Simulation summary

[r2SCAN] orthorhombic BGaNb₄ (Cmcm, no. 63): modulus of elasticity in shear = 85 GPa, Young modulus = 224 GPa
[r²SCAN+D4] triclinic AgBi₂F₁₂ (P1̄, no. 2): exfoliation energy = 16.1 meV/Å²
[r²SCAN+rVV10] tetragonal Ba₅O₂₁Y₈Zn₄ (I4/m, no. 87), (110)-oriented surface: E_vac − E_VBM = 4.1 eV
[r²SCAN, against HSE06's band edges] HfGe2O6 (C2/c), interstitial Mg: defect donor level below the conduction band edge = 2.09 eV, trap depth of the deepest defect level, relative to the nearest band edge = 2.09 eV
[r²SCAN+rVV10] monoclinic BiSb₃Se₆ (P2₁/m, no. 11): modulus of elasticity in shear = 10 GPa, Young modulus = 26 GPa
[HSE06] anti-Ruddlesden-Popper OP₂Sr₄: calculated direct gap E_g^dir = 1.98 eV
[HSE06] γ-TeO2 (P212121): calculated direct gap E_g^dir = 4.47 eV, calculated band gap with SOC = 4.11 eV; vs measured: TeO2 (alpha-TeO2 (paratellurite), P41212): smallest direct gap 3.79 eV (powder, diffuse reflectance spectroscopy); TeO2 (amorphous): optical gap 3.37 eV
[r²SCAN+rVV10] orthorhombic tetraindium tritelluride (Pnnm, no. 58): average volume per atom = 32 Å³ per atom; vs measured: volume 31.62 Å³/atom (diffraction)
[r2SCAN] tetragonal FePd₄ (I4/m, no. 87), (121)-oriented surface (remark: on (121), with the saddle 0.52 eV below the gas): r²SCAN barrier height E_b for dissociative chemisorption of gaseous H₂S = 0.00 eV
[the RPA on formation and cohesion (on r²SCAN's orbitals)] NbIr (Pmma): RPA formation energy = -0.57 eV per atom, RPA cohesive energy = 7.67 eV per atom
[r²SCANh] monoclinic Ag₄₀InS₃₂Sb₇ (Cm, no. 8): E_f = -0.2 eV per atom
[HSE06] tetragonal Ba₂S₃ (I4₁md, no. 109): calculated energy gap = 2.6 eV